[DFT-r2SCAN] La2Ni4AlP3 (space group P-4m2): DOS within ~0.4 eV of EF = 0.540 states/eV per atom
[DFT-HSE06] tetragonal BaMgGa3(100) (space group #119), 11.3 Å film: E_vac − EF = 3.52 eV
[MACE-MPA-0 (machine-learned potential)] trigonal ordered K0.5Na0.5CuTe (space group #164), Sb_{Te}, 1 in 8: substitution energy = 0.93 eV
[DFT-r2SCAN] tetragonal Hf3Te (space group #82): E_f = -0.40 eV/atom
[DFT-HSE06] tetragonal BaMg2AgGa (space group #107), La_{Ba}, 1 in 5: DOS within ~0.4 eV of EF = 0.547 states/eV per atom
[r2SCAN+D3(BJ)] triclinic SnPtTa4Te12 (space group #2): average distance from Sn to its 6 nearest neighbors = 2.909 Å
[r2SCAN+rVV10] Li2ZnGeO4 (space group Pmn21), (010) surface, 11.0 Å film: surface formation energy = 0.69 J/m2
[MACE-MPA-0 (machine-learned potential)] tetragonal YNi4Sn6 (space group #121): cell volume per atom = 19.8 Å³/atom
[HSE03] Mg3Pd (space group P63cm): DOS within ~0.4 eV of EF = 0.385 states/eV per atom
[PBEsol+DMFT] monoclinic CrTe2I (space group #12): largest local d moment surviving at long times in the paramagnet = 3.479 μB, highest instantaneous on-site magnetic moment of the d electrons = 3.677 μB
[DFT-r2SCAN] MoIr2 (space group Pnma), (100) surface, 7.1 Å film: surface formation energy = 3.12 J/m2
[DFT-HSE06] Zr4TiZn (space group P4/mmm) (remark: doubtful: it includes the strain energy of another functional's geometry): E_f = -0.02 eV/atom
[MS-B86bl] orthorhombic TiMo3Te8 (space group #25): DOS within ~0.4 eV of EF = 0.449 states/eV per atom
[DFT-PBEsol] monoclinic CaBiO2Cl(010) (space group #11), 6.1 Å film: valence band maximum below the vacuum level = 5.39 eV
[DFT-PBEsol] Zr8Bi (space group I4/mmm): single-crystal elastic constant C33 = 111.6 GPa, single-crystal elastic constant C44 = 66.18 GPa, Poisson's ratio νH in the Hill approximation = 0.351, polycrystalline longitudinal elastic wave velocity vl = 4.287 km/s, speed of sound (shear waves, polycrystal) = 2.054 km/s, elastic Debye temperature θD = 244.1 K
[DFT-PBEsol] orthorhombic La2RhPdGe4(110) (space group #38), 4.6 Å film: E_vac − EF = 3.73 eV
[DFT-PBEsol] monoclinic HfZr2Rh2NiAl3 (space group #8), neutral Vac_{Rh}, 27-atom cell, from the pure elements: formation energy E_f = 2.69 eV
[DFT-PBEsol] tetragonal Ni8In2Bi (space group #123), Co_{Ni} (site 2 of 3), 1 in 32 (remark: doubtful): maximum spin magnetic moment on a single atom = 1.283 μB
[M05] post-perovskite magnesium metagermanate, Au_{Ge}, 1 in 6: calculated largest Eg near the Fermi energy = 2.458 eV, calculated gap between the highest occupied and lowest unoccupied levels = 2.458 eV, M_tot per cell = 1 μB, maximum spin magnetic moment on a single atom = 0.455 μB; vs measured: undoped MgGeO3 (Pbca): optical gap 5.68 eV (polycrystal, 295 K, diffuse reflectance)
[DFT-PBEsol] Zr4NbN4 (space group I4/m), (100) surface, 3.5 Å film: surface formation energy = 2.33 J/m2
[DFT-PBEsol] cubic HfCo2 (space group #227), neutral Co_{Hf}, 24-atom cell: DOS within ~0.4 eV of EF = 1.350 states/eV per atom, spin polarization ratio near the Fermi energy = -31.35 %, M_tot per cell = 9.927 μB, maximum spin magnetic moment on a single atom = 0.973 μB
[DFT-HSE06] Ba2CuP2O8, (001)-cut slab, about 13 Å thick (remark: not the ground state): maximum spin magnetic moment on a single atom = 0.765 μB
[DFT-HSE06] monoclinic CoPd2(100) (space group #12), 4.8 Å film: DOS within ~0.2 eV of EF = 0.365 states/eV per atom, spin polarization ratio near the Fermi energy = -28.11 %, maximum spin magnetic moment on a single atom = 2.488 μB
[rev-vdW-DF2] NbMo2SSe5 (space group Cm): E_f = -0.80 eV/atom